With r2SCAN meta-GGA, we obtain for Ho8Al4Ge8H in P4 (no spin) an atomic volume of 19.6 Å³/atom. With HSE06 hybrid DFT, we obtain for SrZrSe3 in Pnma an atomic volume of 26.1 Å³/atom. Calculations on orthorhombic HoErB8 in No. 65 with r2SCAN+rVV10 yield an atomic volume of 9.9 Å³/atom. Calculations on triclinic La7Ni8ScO16(O2)8 in No. 1 with r2SCAN+U yield an atomic volume of 12.7 Å³/atom. With r2SCANh, we obtain for cubic LiBa8Al12AsO24 in No. 215 an atomic volume of 19.4 Å³/atom. With HSEsol, we obtain for triclinic Al3TeSeS in No. 2 an atomic volume of 26.7 Å³/atom. Calculations on trigonal LaO in No. 164 with r2SCAN meta-GGA yield an atomic volume of 17.7 Å³/atom. Calculations on monoclinic GeTa2O6 in No. 15 with DFT (PBEsol) yield an atomic volume of 12.7 Å³/atom. Calculations on V2O5 in P21/m with r2SCAN+U+rVV10 yield an atomic volume of 12.2 Å³/atom. As measured, V2O5 (Pmmn) has a volume of 12.91 Å³/atom (diffraction). With r2SCAN meta-GGA, we obtain for monoclinic CsSrDySe3 in No. 14 an atomic volume of 32.4 Å³/atom. Calculations on PbCu2O3 in Pmmn with HSE06 hybrid DFT yield an atomic volume of 17.3 Å³/atom. Calculations on orthorhombic YCo2Ga in No. 51 with r2SCAN meta-GGA yield an atomic volume of 16.5 Å³/atom. Calculations on SrLaTa4N8 in Amm2 with r2SCAN meta-GGA yield an atomic volume of 12.4 Å³/atom. With r2SCAN+rVV10, we obtain for Tl2YSb4O12Cl in P-31c an atomic volume of 15.9 Å³/atom. Calculations on hexagonal Ti2TaAu2N2 in No. 194 with r2SCAN meta-GGA yield an atomic volume of 13.2 Å³/atom. With r2SCAN meta-GGA, we obtain for B1 ScP an atomic volume of 18.8 Å³/atom. As measured, ScP (Fm-3m) has a volume of 18.74 Å³/atom (diffraction). Calculations on triclinic K12PdTi11S30 in No. 1 with r2SCANh yield an atomic volume of 24.2 Å³/atom. With r2SCAN meta-GGA, we obtain for orthorhombic W2NiRhB2 in No. 31 an atomic volume of 10.9 Å³/atom. With r2SCAN+U, we obtain for BaCu2O4 in Imma an atomic volume of 15.7 Å³/atom. With r2SCAN meta-GGA, we obtain for cubic Zr6Pd16Zn7 in No. 225 an atomic volume of 16.0 Å³/atom. With HSE06 hybrid DFT, we obtain for monoclinic Li4Ti5O12 in No. 15 an atomic volume of 10.3 Å³/atom. With r2SCAN meta-GGA, we obtain for monoclinic MgCoGa2 in No. 14 an atomic volume of 14.9 Å³/atom. With HSE06 hybrid DFT, we obtain for rhombohedral Ca2MgWO6 in No. 146 an atomic volume of 11.7 Å³/atom. When Ca2MgWO6 (P21/c) is measured, the volume is 11.60 Å³/atom (293 K, diffraction). With r2SCAN meta-GGA, we obtain for orthorhombic Ni2Pt in No. 63 an atomic volume of 12.3 Å³/atom. Calculations on hexagonal Nb6As5S4 in No. 189 with B3LYP yield an atomic volume of 19.6 Å³/atom. Calculations on rhombohedral Ti2ZnSb3 in No. 160 with r2SCAN meta-GGA yield an atomic volume of 24.0 Å³/atom. With optB86b-vdW, we obtain for CsLiAl3SbTe4 in Pmm2 an atomic volume of 32.3 Å³/atom. Calculations on cubic VCoGa2 in No. 225 with r2SCAN+rVV10 yield an atomic volume of 12.9 Å³/atom. Calculations on tetragonal Ti3IrO8 in No. 113 with r2SCAN+U yield an atomic volume of 10.6 Å³/atom. With r2SCAN+rVV10, we obtain for BaGa2Te4 in P4/nbm an atomic volume of 34.7 Å³/atom. Calculations on tetragonal Sc5InN5 in No. 123 with DFT (PBEsol) yield an atomic volume of 12.6 Å³/atom. With r2SCAN meta-GGA, we obtain for rhombohedral HfTi4C4N in No. 166 an atomic volume of 10.5 Å³/atom.